Simulation summary

compound; symmetry; system; theory; remark; result; lab value
tetragonal intermetallic CsMnBi; #129; constrained to the RbMnBi lattice; DFT (r2SCAN); -; net spin moment 0.00 μ_B/atom; -
Cr2Tl; I4/mmm; -1.5% biaxial strain in the (001) plane; DFT (PBE); -; "N(E) within ~0.2 eV of E_F 0.965 states/eV per atom; mean magnitude of the group velocity on the Fermi surface 2.855 10⁵ m/s; E_strained − E_unstrained 2.658 meV/atom; average of the two in-plane principal stresses (tension taken as positive) -1.856 GPa"; -
rhombohedral lead hafnium titanium oxide (Pb₂HfTiO₆); #160; -; BLYP; -; volume 14.1 Å3/atom; -
InGaSe2; -; sheet; HSE06@PBE; -; calculated minimum direct energy gap 2.564 eV; -
AgCuAl2S4; I-4; -; WC; -; calculated minimum direct energy gap 1.586 eV; -
tetragonal Ba₂ISb; #123; biaxial ε_∥ = +0.8%, (001) plane; DFT (r2SCAN); -; calculated band gap 0.00 eV; -
Mg2Cd2S3Se; Cmmm; -2% biaxial strain in the (010) plane; DFT (PBE); without LO-TO splitting; highest phonon wavenumber at q = 0 (without LO–TO splitting) 304 cm^-1; -
rhombohedral intermetallic Ag₃Cu₃Sn₂; #160; -; DFT (PBEsol); -; volume 16.3 Å3/atom; -
rhombohedral tantalum niobium nitride (Ta₂Nb₃N₅); #166; at a pressure of 10 GPa; DFT (PBEsol); -; calculated band gap 0.00 eV; -
tetragonal F₂NbS; #123; biaxial ε_∥ = -3%, (001) plane; DFT (PBEsol); -; volume 18.1 Å3/atom; -
rhombohedral manganese nickel cadmium antimonide (Mn₂NiCdSb₂); #160; (101̄0)-plane biaxial strain: -3%, cell clamped out of plane; DFT (PBEsol); -; "N(E) within ~0.2 eV of E_F 0.550 states/eV per atom; spin polarisation near the Fermi level -18.61 %; largest local magnetic moment (spin contribution) 3.707 μB; average of the two in-plane principal stresses (tension taken as positive) -4.918 GPa"; -
FeRu3Zn2Si2; I4mm; -; MACE-MPA-0 (machine-learned potential); -; "Hill-averaged shear modulus G_H 79.10 GPa; aggregate Young's modulus Y (VRH) 206.3 GPa; elastic modulus C11 288.5 GPa; elastic modulus C12 111.8 GPa; elastic modulus C13 134.8 GPa; elastic modulus C33 243.3 GPa"; -
monoclinic hafnium zirconium titanium silicide (HfZr₄Ti₃Si₈); #6; biaxial ε_∥ = -0.75%, (001) plane; PET-MAD-S 1.6 (machine-learned potential); -; "E_strained − E_unstrained 1.745 meV/atom; average of the two in-plane principal stresses (tension taken as positive) -2.278 GPa"; -
MgCo6P4; P-6m2; +2% uniaxial strain along [0001]; DFT (PBEsol); -; volume 11.1 Å3/atom; unstrained MgCo6P4 (P-6m2): volume = 11.62 Å³/atom (diffraction)
cubic K₂O₆SbTa; #225; -; DFT (PBEsol); -; volume 12.6 Å3/atom; -
monoclinic Mn₄Se₃Te; #8; constrained to the Zn₄Se₃Te lattice; DFT (PBE); -; net spin moment 2.37 μ_B/atom; -